Computed values

Q: What does DFT (PBEsol) give for the Mg-Sc-Ti compound MgSc₂Ti in Cmmm, No. 65 (remark: doubtful: it relaxed to a cell whose proportions differ from the given one's by over 8%)?
A: The electronic density of states near the Fermi level (within about 0.4 eV) is 1.146 states/eV per atom and the highest Gamma-point phonon wavenumber of the calculated cell is 259.1 cm⁻¹.

As measured, unstrained TiCu2Al (Fm-3m) has a volume of 13.66 Å³/atom (diffraction).
Q: What does HISS give for Heusler TiCu₂Al (-3% uniaxial deformation along [110])?
A: The atomic volume is 13 Å3/atom.

Q: What does HSE03 give for CaNi4S6O2 in R-3m?
A: The computed bandgap is 0.0 eV.

Q: What does r2SCAN meta-GGA give for the Sc-Ti compound ScTi₅ in P6̄2m, No. 189?
A: The electronic density of states near the Fermi level (within about 0.2 eV) is 0.899 states/eV per atom.